First-principles data

r2SCAN+D3(BJ) run on C6Cl2FN3O6 in C2, external pressure of 1.5 GPa finished: lattice constant a = 9.758 Å, lattice constant b = 8.453 Å, lattice constant c = 5.804 Å, density = 2.119 g/cm³, mean distance to the nearest neighbour = 1.328 Å, mean distance from the F site to its first shell of neighbours = 1.302 Å
AM05 run on wurtzite ZnTe in P63mc, +1% uniaxial strain along [11-20] finished: calculated band gap = 1.24 eV [experimental value: ZnTe (P63mc): band gap = 2.3 eV (nanostructure, micro-photoluminescence of single nanowires at room temperature)]